Simulation summary

| compound | symmetry | case | experimental value | functional | remark | result |
|---|---|---|---|---|---|---|
| cubic CsI | Fm3̄m | -3% (001) biaxial strain | CsI (B2 (CsCl type), Pm-3m): band gap = 6.4 eV (at zero pressure) | GW (G0W0@PBE) | - | computed band gap 6.0 eV |
| GeNiSi | F-43m | - | - | MACE-MPA-0 (machine-learned potential) | - | formation energy -0.2 eV/atom |
| orthorhombic MnFe₂Co | Pmmm | -2.25% [100] uniaxial strain, lateral dimensions fixed | - | WC | - | net magnetic moment 2.0 μB/atom |
| AlBSb2 | R3m | +2.25% biaxial strain in the (0001) plane | - | PET-MAD-S 1.6 (machine-learned potential) | - | volume 24 Å³/atom |
| tetragonal Ta₂O₅ | I4/mmm | - | - | LAK | doubtful: it includes the strain energy of another functional's geometry | energy relative to the Pmm2 structure 125.3 meV/atom |
| tetragonal Pb₂ZrHfO₆ | P4mm | - | - | DFT-HSE06 | - | computed smallest direct gap 3.718 eV |
| orthorhombic Nb₅V₂C₃N₄ | Imm2 | -1.2% (001) biaxial strain | - | DFT-PBEsol | - | density of states within about 0.4 eV of the Fermi level 0.529 states/eV per atom; energy relative to the unstrained cell 5.722 meV/atom; mean in-plane stress, positive in tension -7.056 GPa |
| rhombohedral Li₂ZrSO₆ | R3 | - | - | DFT-r2SCAN | - | volume 9 Å³/atom |
| trigonal ScCu₂InO₄ | P3̄m1 | - | - | DFT (LDA) | - | lattice constant a 3.210 Å; lattice constant c 11.31 Å; density 5.770 g/cm³; mean distance to the nearest neighbour 1.876 Å |
| hexagonal CdS | - | +3% (0001) biaxial strain | unstrained CdS (P63mc): volume = 25.12 Å³/atom (diffraction) | DFT-PBE | - | volume 27 Å³/atom |
| tetragonal CdPbSe₂ | P4̄m2 | - | - | MACE-MPA-0 (machine-learned potential) | - | lowest optical phonon at the zone centre (negative if imaginary) 31.67 cm⁻¹ |
| D019 Ti₃Al | - | -2.25% (0001) biaxial strain | unstrained Ti3Al (P63/mmc): volume = 16.72 Å³/atom (300 K, diffraction) | MACE-MPA-0 (machine-learned potential) | - | volume 16 Å³/atom |
| MgO | Pm-3n | - | MgO (magnesia, Fm-3m): band gap = 7.8 eV | GW (G0W0@PBE) | - | computed band gap 5.3 eV |
| tetragonal AgCrF₃ | I4/mcm | AFM stacking of FM (101) layers | - | DFT-PBEsol | - | density of states within about 0.2 eV of the Fermi level 0.314 states/eV per atom; spin polarisation near the Fermi level -69.91 %; largest spin moment on one atom 3.510 μB; energy relative to the ferromagnetic start 138.0 meV per Cr atom |
| monoclinic SrHfNi₄Si₄ | C2/m | +3% equibiaxial strain in (010), other strain components zero | - | DFT-PBEsol | - | density of states within about 0.2 eV of the Fermi level 0.678 states/eV per atom; mean in-plane stress, positive in tension 8.753 GPa |
| tetragonal AgNi | P4/mmm | - | - | DFT-PBEsol | - | density of states within about 0.2 eV of the Fermi level 1.421 states/eV per atom; mean Fermi velocity 2.593 10⁵ m/s; spin polarisation near the Fermi level -56.99 %; largest spin moment on one atom 0.295 μB |
| cubic Pb₂TiSiO₆ | Fm3̄m | - | - | DFT-PBEsol | - | computed smallest direct gap 1.792 eV |
| monoclinic BaPSe₃ | P2₁/c | keeping the BaPS₃ lattice | - | DFT-PBEsol | - | hole mass (harmonic mean over directions) 0.794 m_e |
| CdSnSb2 | R3m | +0.75% uniaxial strain along [1-100] | - | MACE-MPA-0 (machine-learned potential) | - | volume 36 Å³/atom |
| orthorhombic CuSbS₂ | Pnma | - | - | DFT-PBEsol | - | longest distance from S to its first shell of neighbours 2.481 Å |
| rhombohedral ZrTaCN | R3m | - | - | DFT-PBE | - | volume 12 Å³/atom |
| trigonal Sn₆C₅Ge | P3m1 | at 8 gigapascals | - | PBE+D3 | - | density of states within about 0.4 eV of the Fermi level 0.150 states/eV per atom |
| tetragonal CuO | P4₂/mmc | [110] axis strained uniaxially by +2% | unstrained CuO (C2/c): volume = 10.11 Å³/atom (diffraction) | AM05 | - | volume 11 Å³/atom |
| antifluorite Rb2Te | Fm-3m | - | - | rev-vdW-DF2 | - | shear modulus (Hill average) 5.77 GPa; Young's modulus (Hill average) 15.03 GPa; elastic constant C11 20.85 GPa; elastic constant C12 8.55 GPa; elastic constant C44 5.53 GPa |